DFT results

compound  symmetry  system  lab value  method  remark  result
ZnCu₂SiS₂Te₂  C2  -  -  HSE12s  -  onset of strong absorption (10 per μm) 2.781 eV; reflectance at 589 nm 26.45 %; refractive index at 589 nm 3.113; extinction coefficient at 589 nm 0.115; refractive index at 193 nm 2.272; extinction coefficient at 193 nm 1.943
RuLaSr₂O₆  P-1  using the Ba₂LaRuO₆ cell parameters  -  GGA-PBEsol  doubtful: differences from other cells or methods may come from unequal k-meshes, smearings or other settings  largest spin moment on one atom 1.552 μB
Ru₅IrTaTi  Pmm2  -  -  SCAN  -  calculated band gap 0.0 eV
YKCs₂Br₆  Fm-3m  biaxially strained by +3.6% in the (001) plane  -  GW (G₀W₀@HSE06)  -  calculated smallest direct gap 6.854 eV
CdAg₂SiS₄  I-42m  -  -  PET-MAD-S 1.6 (machine-learned potential)  without LO-TO splitting  top optical phonon 494 cm⁻¹
Ru2CuAl6  C2/m  C2/m order  -  MACE-MPA-0 (machine-learned potential)  -  transverse speed of sound in a polycrystal 2.840 km/s; elastic Debye temperature 371.1 K
InKS₂  Pna2₁  biaxially strained by +1% in the (100) plane  -  HSE  -  calculated smallest direct gap 3.079 eV
Pb₂CdCa₄  R-3m  -  -  LDA  -  calculated band gap 0.0 eV
AgCsC₂  P4₂/mmc  -  -  HSE  -  calculated smallest direct gap 3.584 eV; median energy of the optical transitions 8.667 eV
AuAsSe  P2₁/m  -  -  HSE  -  density of states within about 0.2 eV of the Fermi level 0.347 states/eV per atom
SnPb₅S₅Te  P3m1  biaxially strained by -1.5% in the (0001) plane  -  r2SCAN+rVV10  doubtful: the gap is so narrow that the bands may be crossed or inverted  calculated band gap 0.1 eV
BaPbHf2O6  Pmm2  -  -  r²SCAN  -  lattice constant a 4.149 Å; lattice constant b 8.288 Å; lattice constant c 4.160 Å; density 9.256 g/cm³; mean distance to the nearest neighbour 2.185 Å
VCr2Mn3  P4/mmm  +2.25% shear strain between [001] and [110]  -  GGA-PBEsol  -  density of states within about 0.2 eV of the Fermi level 1.339 states/eV per atom; energy relative to the unstrained cell 1.954 meV/atom; shear stress 2.525 GPa
BeCdZnSe3  Imm2  -  -  GGA-PBEsol  -  bulk modulus 64 GPa
AlZn₃La  I4mm  uniaxial [110] strain of +1.6%  -  HSE  -  calculated band gap 0.0 eV
Sb3S4  P63/m  -  -  PET-OMAD-S (machine-learned potential)  -  bulk modulus 37 GPa
C14H10In2Cl4O4  P-1  -  -  LDA  doubtful: it includes the strain energy of another functional's geometry  energy of formation -0.5 eV per atom
Nb6MoRu  Cmmm  -  -  PET-OMat-S (machine-learned potential)  -  energy relative to the I4/mmm order 1.797 meV/atom
Ti3O  P-31c  -  -  r²SCAN  -  calculated band gap 0.0 eV
ordered Sc₃Cu₂Al₀.₅In₀.₅  Cmmm  -  -  PET-OMat-S (machine-learned potential)  -  volume 18 Å³ per atom
NiRuTi₂P₂  I-42d  -  -  GGA-PBEsol  -  energy of formation -0.9 eV per atom
C6H14N2O10  P-1  -  -  r2SCAN+D3(BJ)  -  energy of formation -0.6 eV per atom
CdLiSeH  R-3m  -  -  HSE  -  mean electron mass 0.22 electron masses
Zn₄Ru₂La₃  C2/m  -  -  SG4  -  density of states within about 0.2 eV of the Fermi level 0.599 states/eV per atom
Pt₉Cr₂Ti  P4/mmm  -  -  GGA-PBEsol  -  calculated band gap 0.0 eV
Sr3MgFe2O9  P-3m1  -3% biaxial strain in the (0001) plane  -  r²SCAN  -  volume 11 Å³ per atom
Ga₂NAs  R3m  -  -  SevenNet-0 (machine-learned potential)  -  volume 18 Å³ per atom
Cd₂AsN₃  Cmc2₁  using the Mg₂AsN₃ cell parameters  -  HSE  -  calculated band gap 2.5 eV
ZnNi₂Ti  P4/mmm  -  -  MS0  -  volume 12 Å³ per atom
Pt3HfTeSe7  P3m1  at 1 GPa  -  r2SCAN+rVV10  -  density of states within about 0.4 eV of the Fermi level 0.242 states/eV per atom
BiNbO4  C2/c  +0.75% biaxial strain in the (010) plane  unstrained BiNbO4 (P-1): volume 13.55 Å³/atom (diffraction)  HSE  -  volume 13 Å³ per atom
barium metaniobate (BaNb₂O₆)  Pmma  biaxially strained by +0.8% in the (010) plane  unstrained BaNb2O6 (P21/c): volume 13.86 Å³/atom (diffraction)  r²SCAN  -  volume 14 Å³ per atom